rhombohedral In₄AlAs₄Sb (R3m), +1.5% shear strain between [1-100] and [11-20] by GGA-PBEsol -> calculated energy band gap 0.0 eV
cubic Y-Cu-Au compound Y₂CuAu (Fm3̄m), on the lattice of Y2CuGa by OFR2 -> calculated energy band gap 0.0 eV
monoclinic lithium barium zirconium sulfide (Li₂Ba₂ZrS₅) (C2/m) by rSCAN -> calculated energy band gap 1.3 eV
rhombohedral InAsO₂ (R3̄m) by optB86b-vdW -> calculated energy band gap 0.0 eV
Sr2AuP (Fm-3m) by HSE06 -> calculated energy band gap 0.9 eV
tetragonal hafnium germanide (Hf₂Ge) (I4/mcm) by HISS+SOC -> calculated energy band gap 0.0 eV; vs experimental value: band gap = 0 eV (metallic, no gap)
zinc-blende BeTe, +1% uniaxial strain along [001] by HSE06 -> calculated energy band gap 2.7 eV; vs experimental value: unstrained BeTe (F-43m): band gap = 2.8 eV (indirect)
monoclinic molybdenum phosphide (MoP₂) (C2/m), at 12 GPa by HSE06 -> calculated energy band gap 0.0 eV; vs experimental value: MoP2 (orthorhombic Cmc21) at ambient pressure: band gap = 0 eV (metallic, no gap)
trigonal niobium vanadium phosphide (Nb₃VP₄) (P3m1), on the lattice of Hf3VP4 by HISS -> calculated energy band gap 0.0 eV
rhombohedral Hg₂Cd₃S₄Se (R3m), +2% biaxial strain in the (0001) plane by LDA -> calculated energy band gap 0.0 eV
YScGa2N4 (P4mm) by GGA-PBEsol -> calculated energy band gap 0.4 eV
Li7TaO6 (R3) by r2SCAN50+SOC -> calculated energy band gap 9.5 eV
tetragonal magnesium bismuth oxide (MgBi₂O₆) (P4₂/mnm), -1% biaxial strain in the (001) plane by CAM-B3LYP -> calculated energy band gap 4.0 eV; vs experimental value: unstrained MgBi2O6 (P42/mnm): optical gap = 1.8 eV (diffuse reflectance)
rhombohedral potassium silver fluoride (KAgF₆) (R3̄m) by GGA-PBEsol (remark: doubtful: two programs disagree under PBEsol) -> calculated energy band gap 1.4 eV
orthorhombic Cd₅BeS₄Se₂ (Pmm2) by LDA -> calculated energy band gap 1.0 eV
rhombohedral lutetium gallium aluminum selenide (LuGaAl₂Se₆) (R3m) by HSE06 -> calculated energy band gap 1.4 eV
orthorhombic Cu-Ir compound CuIr₃ (Cmmm), -1.2% uniaxial strain along [100] by GGA-PBEsol -> calculated energy band gap 0.0 eV
tetragonal Ti-Mo-Cu-Ni compound Ti₈Mo₂CuNi (I4/mmm) by HSE06 -> calculated energy band gap 0.0 eV
monoclinic platinum palladium selenide (PtPdSe₄) (P2₁/c), +4.5% biaxial strain in the (001) plane by mBEEF -> calculated energy band gap 0.0 eV
trigonal Mg-Lu-Pt-Al compound MgLuPt₂Al₂ (P3̄m1) by HSE12s+SOC -> calculated energy band gap 0.0 eV
trigonal In₃Ga₃As₄Sb₂ (P3m1) by r2SCAN+rVV10 -> calculated energy band gap 0.0 eV
Zn4SnSb (P4/mmm) by HISS+SOC -> calculated energy band gap 0.0 eV
BaMgAu2Ga2 (P-3m1) by r2SCAN+D3(BJ) -> calculated energy band gap 0.0 eV
cubic Ga₄AsN₃ (P4̄3m) by r²SCAN -> calculated energy band gap 0.0 eV